Nb2O5 (C2/c): calculated and measured properties

Density: calculated: hybrid DFT (HSE06) 4.56 g/cm³; DFT (r2SCAN) 4.51 g/cm³ | experiment: 5.29 g/cm³ (B, X-ray)
Volume: calculated: DFT (r2SCAN) 13.97 Å³/atom; hybrid DFT (HSE06) 13.83 Å³/atom | experiment: 11.91 Å³/atom (diffraction)